| compound | space group | case | method | volume [Å3/atom] | lab value |
|---|---|---|---|---|---|
| MgScCoNi3 | R3m | - | PET-OMat-S (machine-learned potential) | 13.3 | - |
| CsIF$_{6}$ | #148 | - | r2SCAN | 18.9 | - |
| Ag | Fm-3m | - | CHGNet 0.3.0 (machine-learned potential) | 18.0 | volume 16.87 Å³/atom (diffraction) |
| CaO | - | +1.5% uniaxial strain parallel to [110] | LDA | 13.2 | unstrained CaO (Fm-3m): volume 13.95 Å³/atom (298 K, diffraction) |